Simulation summary

When ordered ScIn0.5Ga0.5Se3 (space group R3) is calculated with PBEsol, the elastic stiffness c13 is 50.85 GPa, the elastic stiffness c33 is 96.80 GPa, the elastic stiffness c44 is 21.48 GPa, the Poisson's ratio (Hill) is 0.355, the polycrystalline longitudinal elastic wave velocity vl is 4.339 km s⁻¹ and the polycrystalline transverse sound velocity is 2.059 km s⁻¹.
We ran PBE on ordered Sn0.25Si0.75 (space group C2) and found that its DOS near EF (about ±0.2 eV) is 0.197 states/eV per atom.
Experiment gives unstrained W0.5Mo0.5S2 (alloy, P63/mmc) a smallest direct gap of 1.85 eV (photoluminescence). When ordered W0.5Mo0.5S2 (space group Pm) (+2.25% (001) biaxial strain, out-of-plane dimension fixed) is calculated with HSE06@PBE, the calculated minimum direct energy gap is 2.090 eV.
We ran PBEsol on Ni3CoFe2Mn2 (space group P4mm) (+3% (001) biaxial strain, out-of-plane dimension fixed) and found that its avg. NN distance rNN is 2.478 Å, its distance from iron to the closest atom in its first coordination shell is 2.506 Å and its d_max from Fe to its first coordination shell is 2.530 Å.